In the lab, InP (zinc blende (B3), F-43m) shows a highest zone-centre phonon of 306.9 cm⁻¹ (confocal micro-Raman). When rock salt indium monophosphide (Fm3̄m) is calculated with r²SCAN (remark: without LO-TO splitting), the highest optical phonon frequency at Γ is 159 1/cm.
We ran HSE on orthorhombic zirconium monogermanide (Cmcm) ((001)-plane biaxial strain: +3%) (remark: without LO-TO splitting) and found that its highest optical phonon frequency at Γ is 248 1/cm.
When RbO2Cl (Cmcm) (+0.5% biaxial strain in the (001) plane) is calculated with r²SCAN (remark: without LO-TO splitting), the highest optical phonon frequency at Γ is 829 1/cm.
We ran GGA-PBEsol on trigonal Nb₂ZrSi₂C₅ (P3m1) (remark: without LO-TO splitting) and found that its highest optical phonon frequency at Γ is 764 1/cm.